DFT results

When iridium (+0.8% uniaxial strain along [110]) is calculated with r2SCAN+rVV10, the density of states within about 0.2 eV of the Fermi level is 0.892 states/eV per atom, the mean Fermi velocity is 8.029 10⁵ m/s, the Drude plasma energy (mean over directions) is 10.72 eV, the resistivity times mean free path, ρλ (mean over directions) is 3.733 10⁻¹⁶ Ω m², the energy relative to the unstrained cell is 1.660 meV/atom and the uniaxial stress, positive in tension is 4.770 GPa. When Ir (Fm-3m) is measured, the product of resistivity and mean free path is 3.8 10⁻¹⁶ Ω m² (film, 295 K, by Fuchs' model, Fuchs-Sondheimer fit of resistivity against thickness).

When Hf2V3Rh [R-3m] is calculated with r2SCAN meta-GGA, the density of states within about 0.2 eV of the Fermi level is 0.547 states/eV per atom, the Drude plasma energy (mean over directions) is 2.951 eV, the Drude plasma energy (in the basal plane) is 2.805 eV, the Drude plasma energy (along c) is 3.223 eV, the resistivity times mean free path, ρλ (mean over directions) is 21.33 10⁻¹⁶ Ω m² and the resistivity times mean free path, ρλ (in the basal plane) is 23.86 10⁻¹⁶ Ω m².

We ran r2SCAN meta-GGA on FeRh3Al2 [P4/mmm] (+1.5% uniaxial strain along [100]) and found that its density of states within about 0.2 eV of the Fermi level is 0.378 states/eV per atom, its spin polarisation near the Fermi level is -44.83 %, its largest spin moment on one atom is 3.449 μB, its energy relative to the unstrained cell is 2.049 meV/atom and its uniaxial stress, positive in tension is 2.957 GPa.

We ran DFT-LDA on TaNbVN3 [P-6] and found that its density of states within about 0.2 eV of the Fermi level is 0.259 states/eV per atom.

We ran rev-vdW-DF2 on V2AgCu [P4mm] and found that its density of states within about 0.2 eV of the Fermi level is 1.023 states/eV per atom and its mean Fermi velocity is 2.827 10⁵ m/s.

When Sc3ZrO [Pm-3m] is calculated with DFT (PBEsol), the density of states within about 0.2 eV of the Fermi level is 1.343 states/eV per atom, the shear modulus (Hill average) is 41.96 GPa, the Young's modulus (Hill average) is 110.0 GPa, the elastic constant C11 is 125.7 GPa, the elastic constant C12 is 81.97 GPa and the elastic constant C44 is 64.77 GPa.

We ran SG4 on Zr2Zn3Si [Pmm2] (on the lattice of Zr2Zn3Ga) and found that its density of states within about 0.2 eV of the Fermi level is 0.429 states/eV per atom.

We ran r2SCAN meta-GGA on NiPdP [P-62m] and found that its density of states within about 0.2 eV of the Fermi level is 0.621 states/eV per atom.

When BaAuZn2 [R-3m] is calculated with vdW-DF-cx, the density of states within about 0.2 eV of the Fermi level is 0.701 states/eV per atom and the mean Fermi velocity is 5.126 10⁵ m/s.

When HfIrGe [P-6m2] is calculated with HISS+SOC, the density of states within about 0.2 eV of the Fermi level is 0.455 states/eV per atom and the mean Fermi velocity is 5.293 10⁵ m/s.

We ran r2SCAN+SOC on MgWPt2 [P4/mmm] and found that its density of states within about 0.2 eV of the Fermi level is 0.489 states/eV per atom.

We ran BLYP on Ru7Pt [Fmm2] and found that its density of states within about 0.2 eV of the Fermi level is 0.904 states/eV per atom.